Calculated properties

[DFT (LDA)] Li4Zn4AsP3 (P-43m): cell volume per atom = 15 Å^3/atom
[PET-OMAD-S+D3(BJ) (machine-learned potential)] BiSc3SeTe5 (Cm): cell volume per atom = 26 Å^3/atom
[DFT-PBE] corundum-type indium oxide (R-3c): cell volume per atom = 13 Å^3/atom; vs observed: volume 12.61 Å³/atom (diffraction)
[AM05] fluorite-type magnesium fluoride (Fm-3m): cell volume per atom = 10 Å^3/atom; vs observed: MgF2 (P42/mnm): volume 10.88 Å³/atom (diffraction)
[DFT-PBEsol] KLaC2O6 (Pmn21): cell volume per atom = 14 Å^3/atom
[DFT (LDA)] Al2ZrO5 (Cmcm): cell volume per atom = 11 Å^3/atom
[SevenNet-l3i5 (machine-learned potential)] SnGe2Si (Cm): cell volume per atom = 25 Å^3/atom
[PET-OMat-S+D3(BJ) (machine-learned potential)] Al2Sc3N5 (Immm): cell volume per atom = 10 Å^3/atom
[DFT-PBE] NaAg3Ta2Sb2O12 (R3): cell volume per atom = 12 Å^3/atom
[PBE+D3(BJ)] Bi2InSbSe6 (Cm): cell volume per atom = 27 Å^3/atom
[DFT-r2SCAN] Mg2Cd3HgTe6 (C2): cell volume per atom = 35 Å^3/atom
[DFT-PBE] Ti3Ta2NbC6 (C2/m): cell volume per atom = 11 Å^3/atom
[PET-OMat-S (machine-learned potential)] Nb2MoSi6 (C222): cell volume per atom = 14 Å^3/atom
[DFT-PBEsol] CrPtTe2 (P-3m1): cell volume per atom = 21 Å^3/atom
[DFT-r2SCAN] Li2PdO2 (Immm): cell volume per atom = 10 Å^3/atom; vs observed: volume 10.41 Å³/atom (diffraction)
[PET-OMat-S (machine-learned potential)] Mn2STe (R3m): cell volume per atom = 26 Å^3/atom